Computed values

ZnCu₂Ni₂Sc (space group Cmmm) by PBEsol -> ρ_calc 7.41 g/cm³, decomposition energy (negative if stable) 51 meV atom⁻¹, Fermi-level density of states 0.64 per eV per atom
Os₆La₄O₁₉ (space group I23) by r2SCAN -> chroma C* 13, perceptual lightness L* 49, color coordinate a* 2, yellowness (b*) -13, solar absorptance of a flat surface 76 %, daylight transmittance at a film thickness of 10 nm 83 %
TlKS (space group Pnma) by G0W0@r2SCAN (with r2SCAN's spin-orbit coupling added) -> computed smallest direct gap from G0W0 with spin-orbit coupling 2.92 eV, computed difference between the direct and fundamental band gaps (G0W0+SOC) 0.05 eV
BiNF (space group R3m) by r2SCAN+rVV10 -> elastic shear modulus 45 GPa, elastic modulus (E) 120 GPa
IrRe₆B₃(0001) surface (space group P6₃mc) by r2SCAN -> surface energy σ 3.25 J/m2
ScGeSbTe₄ (space group Pnma), temperature: 900, bands: hse06, doping: 19 by Boltzmann transport in two models of scattering (r2SCAN's bands fitted to HSE06's, with spin-orbit coupling) -> two-signed Seebeck coefficient at 900 K 0.0 uV/K
TlRb₂P₇ (space group P1) by r2SCAN+rVV10 -> ρ_calc 3.50 g/cm³, decomposition energy (negative if stable) 33 meV atom⁻¹, E_coh per atom 3.21 eV per atom
RhSCl (space group P-3m1) by vdW-DF-cx -> volume 18.4 Å³/atom
Ge3Si (space group I-42d), (100) surface by r2SCAN -> surface energy σ 1.23 J/m2
V₃TlO₈ (space group P2₁/m) by r2SCAN+U -> ΔEf -2.18 eV per atom
SnPb₃Cs₄ (space group P4̄3n) by r2SCAN -> net magnetization 0.00 Bohr magnetons per atom
AlGaO₃ (space group P6₃/mmc) by HSE06 -> computed min. direct gap 5.10 eV, computed Eg^SOC 5.09 eV, ρ_calc 5.07 g/cm³, decomposition energy (negative if stable) 52 meV atom⁻¹; vs measured: AlGaO3 (alloy, R-3c): band gap 6.45 eV (film, XPS energy-loss onset)
Cr₂Co₄O₉ (space group P321) by HSE06 -> phonon mean-free-path at a normalised accumulated thermal conductivity of 0.5 at 300 K (Peierls–Boltzmann equation, HSE06) 148.7 nm, Γ_4ph/Γ_total of heat-carrying modes (300 K, BTE, HSE06) 1.1 %
AlMgKP₂ (space group P3m1), temperature: 300 by HSE06 -> BTE-predicted c-direction phonon thermal conductivity κph at 300 K in HSE06 2.28 W/m·K
Mg₁₀N (space group P3̄m1) by r2SCAN -> phonon-limited resistivity along the most conductive direction at 300 K 6.94 μΩ·cm, resistivity anisotropy ρ_max/ρ_min 3.63, phonon-limited resistivity at 77 K from the Ziman formula (r2SCAN) 1.15 μΩ·cm, temperature coefficient of the phonon-limited resistivity at 300 K in r2SCAN 0.381 % per K, Drude mean free time of electrons at 300 K from the r2SCAN functional 20.9 fs, r2SCAN plasma frequency 5.07 eV
V₃N(201) surface (space group C222₁) by r2SCAN -> surface energy σ 2.70 J/m2